With PBEsol, we obtain for Y3Sb2Se [C2/m, #12] a mean atomic volume of 26.8 Å^3/atom.
Calculations on ScZrGe2As2 [P4mm, #99] with HSE06 yield a mean atomic volume of 18.9 Å^3/atom.
With PBEsol, we obtain for orthorhombic lanthanum orthotantalate (+2% uniaxial strain along [010]) a mean atomic volume of 13.7 Å^3/atom. As measured, unstrained LaTaO4 (Cmc21) has a volume of 13.72 Å³/atom (diffraction).
With r2SCAN, we obtain for NiCo5 [P2/m, #10] a mean atomic volume of 10.7 Å^3/atom.
With PET-OMat-S (machine-learned potential), we obtain for SrZnSeO5 [C2/c, #15] a mean atomic volume of 12.9 Å^3/atom.
With r2SCAN, we obtain for Ta3Ti2 [I4/mmm, #139] a mean atomic volume of 17.6 Å^3/atom.
Calculations on Cd5SSe3Te [R3m, #160] with PBEsol yield a mean atomic volume of 28.5 Å^3/atom.
With PBEsol+D3(BJ), we obtain for CO2 (carbon dioxide) [R-3m, #166] (at 3 GPa) a mean atomic volume of 11.3 Å^3/atom. As measured, CO2 (Pa-3) at ambient pressure has a volume of 14.82 Å³/atom (150 K, diffraction).
With rVV10, we obtain for PbS2 (lead disulfide) [R-3m, #166] a mean atomic volume of 24.4 Å^3/atom.
Calculations on In3Ga4P6As [R3m, #160] (+1.5% biaxial strain in the (0001) plane) with PBEsol yield a mean atomic volume of 23.2 Å^3/atom.
With PBEsol, we obtain for Al7P2As3Sb2 [R3m] a mean atomic volume of 23.8 Å^3/atom.
With optB88-vdW, we obtain for AlInS2 [R-3m, #166] a mean atomic volume of 20.8 Å^3/atom.